{"compound": "CdCoO2", "space_group": "R3m", "method": "DFT (r2SCAN)", "remark": "not the ground state", "net magnetic moment [μB per atom]": 0.75}
{"compound": "CrVO3F2", "space_group": "Cmcm", "method": "PBE+U", "net magnetic moment [μB per atom]": 0.43}
{"compound": "FeCo2Si", "space_group": "Fm-3m", "method": "DFT (r2SCAN)", "net magnetic moment [μB per atom]": 1.49, "lab value": "saturation moment per atom 1.477 μB (L2_1, 10.2 K)"}
{"compound": "Mn3Sn", "space_group": "P63/mmc", "method": "DFT (PBEsol)", "net magnetic moment [μB per atom]": 1.30}
{"compound": "Ti3Mn3InP", "space_group": "Amm2", "system": "at the lattice parameters of Ti3Mn3InAs", "method": "DFT (LDA)", "remark": "doubtful", "net magnetic moment [μB per atom]": 0.58}
{"compound": "Mn3FeNi4", "space_group": "P4/mmm", "system": "-1% (001) biaxial strain", "method": "DFT (PBEsol)", "net magnetic moment [μB per atom]": 2.00}
{"compound": "KNa2NiO3", "space_group": "Cmcm", "method": "PBE+U", "net magnetic moment [μB per atom]": 0.00}
{"compound": "EuPdTl", "space_group": "Pnma", "method": "PBE+U", "net magnetic moment [μB per atom]": 2.37}
{"compound": "Y2Co3Ge5", "space_group": "C2/c", "method": "DFT (PBE)", "net magnetic moment [μB per atom]": 0.06}
{"compound": "Bi2TiAlO6", "space_group": "Amm2", "method": "DFT (PBE)", "net magnetic moment [μB per atom]": 0.05}
{"compound": "MnFe2Al", "space_group": "I4/mmm", "system": "(100) biaxial strain, ε_∥ = +1.5%, ε_⊥ = 0", "method": "DFT (LDA)", "net magnetic moment [μB per atom]": 0.00, "lab value": "unstrained MnFe2Al (Fm-3m): saturation moment per atom 0.395 μB (magnetization)"}
{"compound": "Ba2FeNbO6", "space_group": "P4/mmm", "method": "vdW-DF-C09", "net magnetic moment [μB per atom]": 0.39}
{"compound": "Mn2IrCo", "space_group": "C2/m", "method": "DFT (LDA)", "remark": "not the ground state", "net magnetic moment [μB per atom]": 0.00}
{"compound": "Mo3IrO8", "space_group": "R-3", "method": "DFT (PBE)", "net magnetic moment [μB per atom]": 0.38}
{"compound": "Fe2SeTe", "space_group": "Pmmn", "method": "DFT (r2SCAN)", "net magnetic moment [μB per atom]": 1.18}
{"compound": "CaCrSi2O7", "space_group": "Cmcm", "method": "DFT (r2SCAN)", "net magnetic moment [μB per atom]": 0.18}
{"compound": "MnPTe3", "space_group": "C2/m", "method": "rev-vdW-DF2", "net magnetic moment [μB per atom]": 0.00}
{"compound": "PtPdFe2", "space_group": "P4mm", "method": "WC", "net magnetic moment [μB per atom]": 1.56}
{"compound": "MnNi3", "space_group": "Pm-3m", "system": "(110) biaxial strain, ε_∥ = +1.6%, ε_⊥ = 0", "method": "DFT (LDA)", "net magnetic moment [μB per atom]": 1.02, "lab value": "unstrained Ni0.75Mn0.25 (Pm-3m): saturation moment per atom 1.02 μB (atomically ordered)"}
{"compound": "MnGeO3", "space_group": "R-3", "system": "at the lattice parameters of MnSnO3", "method": "DFT (PBEsol)", "net magnetic moment [μB per atom]": 0.00}
{"compound": "Pb2ZrRuO6", "space_group": "C2/m", "method": "DFT (PBEsol)", "net magnetic moment [μB per atom]": 0.20}
{"compound": "TiVO4", "space_group": "P-421m", "system": "+1% (001) biaxial strain", "method": "DFT (PBE)", "net magnetic moment [μB per atom]": 0.17}
{"compound": "BiRuO3", "space_group": "R3m", "method": "DFT (PBEsol)", "net magnetic moment [μB per atom]": 0.08}
{"compound": "Cu2CoSnS4", "space_group": "Fmm2", "system": "uniaxial [001] strain of +2%", "method": "mBJ", "net magnetic moment [μB per atom]": 0.00}
{"compound": "V6O7F5", "space_group": "Amm2", "system": "Amm2 ordering, 62% unlike pairs", "method": "DFT (r2SCAN)", "net magnetic moment [μB per atom]": 0.61}
{"compound": "Sr2MnVO6", "space_group": "P4/mmm", "method": "DFT (PBEsol)", "net magnetic moment [μB per atom]": 0.28}
{"compound": "Sr3CuFe2O6", "space_group": "P4/mmm", "system": "+1.6% (001) biaxial strain", "method": "DFT (r2SCAN)", "net magnetic moment [μB per atom]": 0.63}
{"compound": "FeCoPtNi", "space_group": "Pmmm", "system": "applied [010]–[100] shear of +4.5%", "method": "DFT (LDA)", "net magnetic moment [μB per atom]": 1.31, "lab value": "unstrained Fe0.25Co0.25Ni0.25Pt0.25 (alloy, Fm-3m): saturation moment per atom 1.456 μB (50 K, isothermal magnetization curve)"}
{"compound": "TiRuO4", "space_group": "P21/c", "method": "TPSS", "net magnetic moment [μB per atom]": 0.31}
{"compound": "PdRuCo8", "space_group": "P2/m", "method": "DFT (r2SCAN)", "net magnetic moment [μB per atom]": 1.59}
{"compound": "W3Mo3Co7", "space_group": "R3m", "system": "+2% uniaxial strain along [0001]", "method": "DFT (PBEsol)", "net magnetic moment [μB per atom]": 0.14}
{"compound": "Ca3Mn2O7", "space_group": "Cmcm", "system": "-3.6% (001) biaxial strain", "method": "DFT (r2SCAN)", "net magnetic moment [μB per atom]": 0.50}